Calculations on chalcopyrite BeGeP2 with evGW0 yield a calculated bandgap of 1.9 eV.
Calculations on orthorhombic InGaVO4 (Imma) with r2SCAN yield an average volume per atom of 12 Å3/atom.
With r2SCAN+rVV10, we obtain for gamma-Si3N4 (Fd-3m) a bulk modulus B of 325 GPa. In experiments on Si3N4 (Fd-3m), the bulk modulus is 308 GPa (cubic spinel (gamma), powder, quoted from earlier experiment).
Calculations on Ca2InGa2GeSi2O12F (P21/m) with r2SCAN yield an average volume per atom of 12 Å3/atom.
With r2SCAN, we obtain for rhombohedral Cu9Zn5 (R-3m) a heat of formation of 0.0 eV atom⁻¹.
Calculations on PbSnC4N2H16I6 (P1) with optB86b-vdW yield a heat of formation of -0.3 eV atom⁻¹.
With G0W0 with spin-orbit coupling, we obtain for fluorite-type BaBr2 (Fm-3m) a calculated bandgap of 7.0 eV.
Calculations on rhombohedral WO3 (R3c) with HSE06 yield a calculated bandgap of 3.5 eV. In experiments on WO3 (P21/c), the band gap is 2.8 eV (n-type).